Calculated properties

crystal  space group  case  method  remark  result  experimental value
copper manganese hafnium sulfide (CuMnHfS₄)  Imma  -  r2SCAN  the magnetic order is undecided  magnetic moment 0.00 μB per atom  -
DyMgAg intermetallic  P6̄2m  -  r2SCAN  -  volumetric mass density 7.03 g/cc; energy relative to the most stable decomposition products -18 meV atom⁻¹; N(EF) 0.75 per eV per atom  -
barium nickel germanide (BaNiGe)  Pnma  -  r2SCAN  -  E_form -0.55 eV atom⁻¹  -
potassium uranium vanadium oxide (KUVO₆)  P2₁/c  -  HSE06  -  calculated smallest valence-to-conduction band separation at the same k-point 3.88 eV  -
Li2BeSiO4  Pc  -  r2SCAN+rVV10  -  volumetric mass density 2.73 g/cc; energy relative to the most stable decomposition products -38 meV atom⁻¹; cohesion energy 5.77 eV atom⁻¹  density 2.69 g/cm³ (liberite)
palladium aluminum silicide (Pd₅Al₂Si)  Pbam  (031) facet  LDA  -  work function 5.05 eV  -
Heusler LiAg₂In  -  -  r2SCAN  -  cell volume per atom 17.7 Å^3/atom  volume 17.72 Å³/atom (diffraction)
MgZnGa intermetallic  Pnma  -  r2SCAN  -  magnetic moment 0.00 μB per atom  -
Ga3SiCN3  Pmn21  (120) surface  r2SCAN  -  E_vac − E_VBM 5.37 eV  -
Mg₂Pt₃Sn₂ intermetallic  R3m  (112̄0) facet  r2SCAN  -  work function 4.31 eV  -
TiV₇ intermetallic  R3̄m  -  r2SCAN  -  volumetric mass density 5.96 g/cc; energy relative to the most stable decomposition products 28 meV atom⁻¹; cohesion energy 4.65 eV atom⁻¹; N(EF) 1.36 per eV per atom  -
Y2GaAs  Cmcm  (010) surface  r2SCAN  -  r2SCAN molecular adsorption energy of H₂ -0.12 eV  -
zirconium thallium sulfide (Zr₃TlS)  Cmcm  (130) facet  r2SCAN+rVV10  -  E_surf 1.32 J m⁻²  -
As2 Ba1 Se4  P2₁/c  -  the study of doping limits (r2SCAN+rVV10, against HSE06's band edges)  -  n-type Fermi-level pinning position below the conduction band edge 0.49 eV; p-type doping limit above the VBM 0.09 eV; minimum of the electron and hole doping limits 0.09 eV  -
LaIn₄ intermetallic  Cmmm  -  r2SCAN+rVV10  -  mean surface energy of the equilibrium morphology 0.83 J m⁻²; dominant facet family's share of the equilibrium crystal shape (ECS) area 27 %; equilibrium crystal shape (ECS) flatness 1.054; elongation of the equilibrium morphology 1.02; equilibrium morphology sphericity 0.96; 5 nm particle formation energy -0.298 eV atom⁻¹  -
Cd2Ir2O7  Fd-3m  -  r2SCAN  -  E_form -1.05 eV atom⁻¹  -